DFT results

C$_9$H$_6$BrClO [P2$_1$/c] was studied in r2SCAN+rVV10, where its E$_{form}$ equals -0.12 eV atom⁻¹. Within r²SCAN, Sr$_3$Ge$_2$Si$_2$ [Immm] is found to have an imaginary part of the interband dielectric function at 3 eV of 18 and an imaginary part of the interband dielectric function at 5 eV of 7.0. FrCoF6 [P-1] was studied in HSE06, where its calculated direct band gap equals 2.95 eV and its calculated band gap including spin-orbit coupling equals 2.77 eV. PbHgMnCl6 [P-31c] was studied in r2SCAN+U+rVV10 shifted to the HSE06 gap, where its refractive index perpendicular to the c axis at 589 nm equals 2.06 and its refractive index at 589 nm for light polarized along c equals 2.04. Tb3Si2S8I [C2/c] was studied in r²SCAN, where its mean Tb Bader volume equals 16.6 Å3, its mean Si Bader volume equals 5.2 Å3, its mean S Bader volume equals 26.8 Å3 and its mean I Bader volume equals 42.4 Å3. Within r2SCAN+rVV10, C9H13CuN4S4 [P-1] is found to have a per-atom electron population of the occupied Cu(3d) states of 9.3, an occupied Cu 3d band center relative to the valence band maximum of -3.56 eV, a per-atom electron population of the occupied C(2p) states of 2.7, an occupied C 2p band center relative to the valence band maximum of -5.54 eV, a per-atom electron population of the occupied N(2p) states of 3.3 and an occupied N 2p band center relative to the valence band maximum of -5.22 eV. ScHf$_2$In$_3$ [P4/mmm] was studied in r²SCAN, where its volume equals 21.6 Å³ per atom. In the lab, Mn2VGa (Fm-3m) shows an ordered moment of 1.28 μB (for Mn, with roughly 8% anti-site disorder, at 6 K, by neutron diffraction) and an ordered moment of 0.71 μB (for V, 295 K, neutron diffraction at room temperature). Within r²SCAN, Mn$_2$VGa [Fm$\bar{3}$m] is found to have a local magnetic moment on Mn of 3.38 Bohr magnetons, a local magnetic moment on V of -2.01 Bohr magnetons and a local magnetic moment on Ga of -0.04 Bohr magnetons. CdPu$_4$O$_{12}$ [C2/m] was studied in r2SCAN+U, where its per-atom electron population of the occupied Cd(4d) states equals 9.9, its occupied Cd 4d band center relative to the valence band maximum equals -7.40 eV, its per-atom electron population of the occupied Pu(6d) states equals 1.5, its occupied Pu 6d band center relative to the valence band maximum equals -4.13 eV, its per-atom electron population of the occupied Pu(5f) states equals 4.8 and its occupied Pu 5f band center relative to the valence band maximum equals -2.25 eV. Within r²SCAN, Ag$_3$(PO$_4$)$_2$ [P2$_1$/c] is found to have a volume of 13.2 Å³ per atom. Ti3MoRu [Cmcm] was studied in r²SCAN, where its PDOS(E$_F$) of titanium 3d orbitals per eV per atom of Ti equals 0.71, its PDOS(E$_F$) of molybdenum 4d orbitals per eV per atom of Mo equals 0.86 and its PDOS(E$_F$) of ruthenium 4d orbitals per eV per atom of Ru equals 0.47. Within HSE06, C$_{26}$H$_{30}$N$_8$NiS$_4$ [P$\bar{1}$] is found to have a calculated direct band gap of 2.37 eV and a calculated band gap including spin-orbit coupling of 2.36 eV.